With r2SCAN+rVV10, we obtain for LaBiNb2O8 (space group C2) a cell volume per atom of 13.4 Å³/atom. Calculations on Lu2Pt (space group Pnma) with r2SCAN+rVV10 yield a mass density of 13.27 g/cm^3, a ΔE vs. competing phases of -55 meV per atom, a cohesive energy Ec of 6.14 eV atom⁻¹ and an electronic DOS g(EF) of 0.77 per eV per atom. With r2SCAN+D4, we obtain for W2O5Cl2 (space group C2/m) a calculated bandgap energy of 1.83 eV. Calculations on thallium(I) fluoride (space group Pbcm, orthorhombic) with r2SCAN+rVV10 yield a mass density of 9.07 g/cm^3, a ΔE vs. competing phases of -239 meV per atom and a cohesive energy Ec of 3.51 eV atom⁻¹. Experiment gives it a density of 8.23 g/cm³ (277 K) and a cohesive energy of 582 kJ/mol (heats of formation). Calculations on bismuth telluride iodide (space group P3m1, trigonal) with r2SCAN+rVV10 yield a cell volume per atom of 38.4 Å³/atom. Calculations on PtSbTe (space group P213) with linear response in PBEsol yield a λ of 0.54. Calculations on C₂CdO₆Zn (space group R-3, rhombohedral) with r²SCAN yield a shear modulus G of 45.9 GPa and an E of 122 GPa. With r²SCAN, we obtain for inverse perovskite InLu₃N a ρ(300 K) for 8 nm × 8 nm wire from r2SCAN of 51.9 μΩ cm. With r²SCAN, we obtain for Ba₂CaCl₃I₃ (space group P31m, trigonal) an optical permittivity ε_opt of 3.65. With r2SCAN+rVV10, we obtain for Br₃CuI₂Mg₂ (space group P2₁/m, monoclinic) a mass density of 4.38 g/cm^3, a ΔE vs. competing phases of 23 meV per atom and a cohesive energy Ec of 3.11 eV atom⁻¹. With optB86b-vdW, we obtain for NaCl-type potassium bromide a mass density of 2.80 g/cm^3. Measurements on it find a density of 2.75 g/cm³ (cubic, specific gravity). Calculations on molybdenum sulfide selenide (space group P6₃mc, hexagonal) with DD-r2SCANH with spin-orbit coupling yield a calculated bandgap energy of 1.04 eV. In the lab, MoSeS (P3m1) shows an optical gap of 1.68 eV (film, 1 layer, photoluminescence). With r2SCAN+rVV10, we obtain for KP₂S₆Sb (space group P2₁, monoclinic) a net magnetization of 0.00 μ_B/atom. Calculations on Cu2P2SeS (space group P21/m) with r²SCAN yield a cell volume per atom of 18.3 Å³/atom. With HSE06, we obtain for Ca2AlNbO6 (space group R-3) a calculated minimum direct band gap of 5.15 eV. Calculations on InO₃Sn (space group P-31m, trigonal) with r²SCAN yield a calculated minimum direct band gap of 1.88 eV and a calculated band gap in the presence of spin-orbit coupling of 1.77 eV. Calculations on AgGe₂Se₄Tm (space group Cm, monoclinic) with r2SCAN+rVV10 yield a mass density of 6.60 g/cm^3 and a ΔE vs. competing phases of 46 meV per atom. Calculations on Ca3SnSe4 (space group P4/mmm) with r2SCAN, of the electrons alone, at long wavelengths yield a birefringence of 1.051 and a n of 3.300. With r2SCAN+rVV10, from the optical spectrum, we obtain for Hg₂InNbS₂ (space group P-6m2, hexagonal) a Drude plasma frequency of 4.54 eV. With r2SCAN+rVV10, we obtain for KLaO₂ (space group P4/nmm, tetragonal) a wavenumber of the softest optical phonon of 64 cm-1, a maximum phonon frequency ω_max at Γ (with NAC) of 616 cm-1 and a total width of the hyperbolic bands of 288 cm-1. With r²SCAN, we obtain for aluminium vanadate (space group Cmcm, orthorhombic) a hole large-polaron effective mass of 3.479 m₀, a dimensionless Fröhlich parameter α (holes) of 2.67, a binding energy of the large hole polaron of 253.9 meV, a mean LO-phonon energy ELO of 92 meV, a clamped-ion dielectric constant ε∞ for polaron modeling of 3.85 and a static dielectric constant used in the polaron calculation of 9.1. Calculations on KSScSe (space group R-3m, rhombohedral) with HSE06 yield a calculated minimum direct band gap of 3.28 eV. Calculations on Li3MgPd2Ge2 (space group P-4m2) with r²SCAN yield a cell volume per atom of 14.3 Å³/atom. Calculations on CsF₆LuRb₂ (space group P2₁/c, monoclinic) with r²SCAN yield a cell volume per atom of 21.1 Å³/atom.